Computed values

At the r2SCAN level, Ni4Fe3Si [#139] shows a magnetic moment per atom of 1.33 μB/atom.
At the HSE06 level, InMn4NiSe8 [F-43m] (remark: doubtful) shows a magnetic moment per atom of 1.07 μB/atom.
According to r2SCAN, FeMnBi3Sb3O14 [#166] (remark: not the ground state) has a magnetic moment per atom of 0.41 μB/atom.
According to HSE06, cubic potassium hexachlororhenate (uniaxial [001] strain of +3%) (remark: not the ground state) has a magnetic moment per atom of 0.33 μB/atom.
According to HSE06, Ba2CuF6 [I4/mmm] has a magnetic moment per atom of 0.11 μB/atom.
At the PBEsol level, FeMnLa3Sb3O14 [#166] shows a magnetic moment per atom of 0.41 μB/atom.
At the r2SCAN level, AlCoFe [#107] shows a magnetic moment per atom of 1.37 μB/atom.
At the PBEsol level, V2Se3Te [#187] shows a magnetic moment per atom of 0.28 μB/atom.
At the r2SCAN level, VK5O5 [#15] shows a magnetic moment per atom of 0.00 μB/atom.
At the TM level, CrZr3Se8 [#164] shows a magnetic moment per atom of 0.21 μB/atom.
According to PBEsol, HfTi2CrN4 [#160] (at a pressure of 6 GPa) has a magnetic moment per atom of 0.25 μB/atom.
At the WC level, CrTaZrC [#187] shows a magnetic moment per atom of 0.18 μB/atom.
According to HSE06, VMnInF6 [#149] (under uniaxial strain of -3.6% in the [11-20] direction, other dimensions fixed) has a magnetic moment per atom of 0.78 μB/atom.
At the PBEsol level, CoOsZr2 [#166] ((110) in-plane biaxial strain of +3%) (remark: not the ground state) shows a magnetic moment per atom of 0.00 μB/atom.
At the r2SCAN level, Ni4Pd3Co2 [#12] shows a magnetic moment per atom of 0.86 μB/atom.
According to PBEsol+SOC, FeCo [#164] (remark: not the ground state) has a magnetic moment per atom of 2.04 μB/atom. When FeCo (Pm-3m) is measured, the net moment is 2.42 μB/atom (at room temperature, by vibrating sample magnetometry, on an annealed powder).